Computed values

crystal, space group, theory, mean atomic volume [Å³/atom], measured
ZrVB4, Immm, DFT-PBEsol, 9.0, -
cubic LaTiO₃, "Pm-3m, no. 221", DFT (r2SCAN), 12.2, volume = 12.05 Å³/atom (diffraction)